{"formula": "SO2", "sg": "P21", "case": "at 1.5 GPa", "xc": "r2SCAN+D3(BJ)", "remark": "without LO-TO splitting", "highest phonon wavenumber at q = 0 (without LO–TO splitting) [1/cm]": 1314, "experimental value": "SO2 (Aea2) at ambient pressure: highest zone-centre phonon 1322 cm⁻¹ (infrared absorption)"}